Calculated properties

1. Ca2NiAuN (space group P4/mmm): DFT (PBEsol) ρ(300 K) 16 μΩ cm
2. TiB (space group P2_1/m, no. 11): HSE06 hybrid DFT volume 10 Å3/atom [observed: TiB (Pnma): volume = 10.67 Å³/atom (diffraction)]
3. AgIr2Cu (space group P4/mmm): r2SCAN meta-GGA ρ(300 K) 24 μΩ cm
4. VP (space group Cmcm, no. 63): PBEsol+DMFT largest paramagnetic-state d-shell local moment at long times 0.231 μ_B, maximum instantaneous local moment of a d shell 1.849 μ_B, quasiparticle mass renormalisation 1.268